{"formula": "BaCu4As2", "sg": "Cmmm", "xc": "PBEsol", "atomic volume [Å^3/atom]": 18, "lab value": "BaCu4As2 (R-3m): volume = 18.09 Å³/atom (diffraction)"}
{"formula": "TiPdIn", "sg": "P63/mmc", "xc": "LAK", "atomic volume [Å^3/atom]": 18}
{"formula": "Ti2SnS2Se4", "sg": "P3m1", "xc": "rev-vdW-DF2", "atomic volume [Å^3/atom]": 23}
{"formula": "Al2GaB2P5", "sg": "Cm", "case": "+4.5% [010] uniaxial strain", "xc": "vdW-DF3-opt1", "atomic volume [Å^3/atom]": 17}
{"formula": "VCrNi8", "sg": "P4/m", "case": "-1.2% biaxial strain in the (001) plane", "xc": "SevenNet-0 (machine-learned potential)", "atomic volume [Å^3/atom]": 11}
{"formula": "NiSnF6", "sg": "R-3", "case": "-1% [0001] uniaxial strain", "xc": "PBEsol", "atomic volume [Å^3/atom]": 13, "lab value": "unstrained NiSnF6 (R-3): volume = 13.18 Å³/atom (diffraction)"}
{"formula": "CuAl3P2Se2", "sg": "P-4m2", "xc": "LDA", "atomic volume [Å^3/atom]": 20}
{"formula": "K2Na2OSe", "sg": "P4mm", "xc": "TM", "atomic volume [Å^3/atom]": 22}